First-principles data

1. CoCr$_{3}$ [Pm$\bar{3}$n, cubic]: PBEsol mean atomic volume 11.0 Å³ per atom
2. Hg2SnSiP4 [Fmm2]: PET-MAD-S 1.6+D3(BJ) (machine-learned potential) mean atomic volume 22.8 Å³ per atom
3. Br$_{4}$C [I$\bar{4}$2m, tetragonal], under 2 GPa: rVV10 mean atomic volume 25.5 Å³ per atom; vs experiment: Br4C (C2/c) at ambient pressure: volume 31.88 Å³/atom (diffraction)
4. AuO$_{3}$Sm [Pm$\bar{3}$m, cubic]: PBEsol mean atomic volume 13.3 Å³ per atom
5. Au$_{2}$Cu$_{3}$In$_{2}$Ni [Amm2, orthorhombic]: r2SCAN mean atomic volume 15.3 Å³ per atom
6. WAu4 [I4/m]: r2SCAN+rVV10 mean atomic volume 16.8 Å³ per atom
7. O$_{6}$V$_{2}$Zn [C2, monoclinic]: PET-MAD-S 1.6 (machine-learned potential) (remark: doubtful) mean atomic volume 12.7 Å³ per atom; vs experiment: volume 11.07 Å³/atom (diffraction)
8. C$_{18}$H$_{10}$S$_{4}$ [P$\bar{1}$, triclinic], under 8 GPa: HSE06+D3 (remark: doubtful: the cell isn't fully relaxed) mean atomic volume 9.2 Å³ per atom
9. As$_{3}$Ga$_{2}$P$_{2}$Sb$_{3}$ [Cm, monoclinic]: r2SCAN (remark: doubtful: it relaxed to a cell whose proportions differ from the given one's by over 8%) mean atomic volume 28.4 Å³ per atom
10. ZrTa2Mo2C5 [C2/m], +2% biaxial strain in the (100) plane: PBEsol mean atomic volume 11.3 Å³ per atom
11. Ag$_{2}$Ge$_{3}$ [P6$_{3}$/mmc, hexagonal]: PBEsol mean atomic volume 19.5 Å³ per atom
12. C$_{2}$SeSnTa$_{4}$ [P$\bar{6}$m2, hexagonal]: PBEsol mean atomic volume 14.9 Å³ per atom
13. Al$_{3}$Cu$_{3}$Rh [R3m, rhombohedral]: HSE06 mean atomic volume 13.6 Å³ per atom
14. Ba3SrGe2O6 [P-3m1], -2% biaxial strain in the (10-10) plane: PET-OMat-S (machine-learned potential) mean atomic volume 19.2 Å³ per atom
15. HfO$_{4}$Sn [Pm, monoclinic]: r2SCAN mean atomic volume 11.6 Å³ per atom
16. NaNdSe$_{2}$ [R$\bar{3}$m, rhombohedral]: PBEsol mean atomic volume 26.3 Å³ per atom